Simulation summary

Mo4S7Se in Cm; PET-OMAD-S+D3(BJ) (machine-learned potential); bulk modulus 78 GPa
titanium nitride in P63/mmc, #194; GGA-PBEsol; bulk modulus 294 GPa; vs experiment: TiN (cubic, Fm-3m): bulk modulus = 325 GPa
Ag2PtF6 in P-3m1, #164; PET-MAD-S 1.6+D3(BJ) (machine-learned potential) (remark: doubtful: the cell is unstable against strain in DFT); bulk modulus 65 GPa
lead titanate in Pm-3m, #221, constrained to the PbHfO3 lattice; PET-OMat-S (machine-learned potential); bulk modulus 91 GPa; vs experiment: unstrained PbTiO3 (tetragonal perovskite, P4mm): bulk modulus = 85.7 GPa (X-ray diffraction)
TiSiC2 in P3m1, #156; GGA-PBEsol; bulk modulus 191 GPa
ThZn2 in P6/mmm, #191; GGA-PBEsol; bulk modulus 85 GPa
SrSn3 in Pm-3m, #221, constrained to the SrPb3 lattice; PBE+D3(BJ); bulk modulus 27 GPa
LiAg2Al in Fm-3m, #225; PBE+D3(BJ); bulk modulus 88 GPa
fcc cobalt; r²SCAN; bulk modulus 213 GPa; vs experiment: bulk modulus = 187 GPa (fcc)
AuZnAl in F-43m; MACE-MPA-0 (machine-learned potential); bulk modulus 87 GPa
MgZnTi2O6 in Cm, #8; rigid-ion Morse (force field) (remark: doubtful: it relaxed to a cell whose proportions differ from the given one's by over 8%); bulk modulus 97 GPa
rock-salt indium nitride in Fm-3m, #225, pressure: 3 GPa; GGA-PBEsol; bulk modulus 185 GPa; vs experiment: InN (Fm-3m) at ambient pressure: bulk modulus = 170 GPa
thorium dodecaboride in Fm-3m, #225; GGA-PBEsol; bulk modulus 238 GPa
LuScTa2O8 in P2, #3; SevenNet-0 (machine-learned potential); bulk modulus 155 GPa
InC in Fm-3m, #225, constrained to the InN lattice; SevenNet-l3i5 (machine-learned potential); bulk modulus 205 GPa
Eu6ZnIn in P-6m2, #187; PET-OMat-S (machine-learned potential); bulk modulus 18 GPa
rock-salt indium monoselenide; r²SCAN; bulk modulus 58 GPa; vs experiment: bulk modulus = 51.2 GPa (rock-salt, high-pressure phase, equation of state extrapolated to zero pressure, powder XRD)
Zr3CN2 in C2/m, #12; PET-OMAD-S (machine-learned potential); bulk modulus 232 GPa
ZrTaAlC in P-3m1, #164; PET-OMat-S (machine-learned potential); bulk modulus 144 GPa
InGaSb2 in P3m1, #156; GGA-PBE; bulk modulus 39 GPa
CsCl-type MgAg; GGA-PBEsol; bulk modulus 73 GPa; vs experiment: bulk modulus = 66 GPa
HfPt7Si8 in Pm, #6; MACE-MPA-0 (machine-learned potential); bulk modulus 171 GPa
Ge4HfSnO8 in P2/m, #10; MACE-MPA-0 (machine-learned potential) (remark: doubtful: it relaxed to a cell whose proportions differ from the given one's by over 8%); bulk modulus 57 GPa
NbSi4C5 in R3m, #160; PET-OMat-S (machine-learned potential); bulk modulus 197 GPa
SrYbMg4Sb4 in P2/m, #10; PET-OMat-S (machine-learned potential); bulk modulus 42 GPa
MgCd2Zn2O5 in R3m; MACE-MPA-0 (machine-learned potential); bulk modulus 103 GPa
In4SbN3 in P-43m, #215; r2SCAN+D3(BJ)-ATM; bulk modulus 99 GPa
InScNAs in P3m1, #156; PET-OMAD-S (machine-learned potential); bulk modulus 83 GPa
Li3Cu5O4 in C2, #5; MACE-MPA-0 (machine-learned potential); bulk modulus 81 GPa
rhombohedral BaTiO3 in R3m; GGA-PBEsol; bulk modulus 123 GPa; vs experiment: bulk modulus = 124 GPa (rhombohedral perovskite, 175 K, high-pressure neutron powder diffraction)
In2AlSbAs2 in Imm2; PET-OMat-S (machine-learned potential); bulk modulus 49 GPa
Cu7Ni in Fm-3m, #225; PET-OMat-S (machine-learned potential); bulk modulus 152 GPa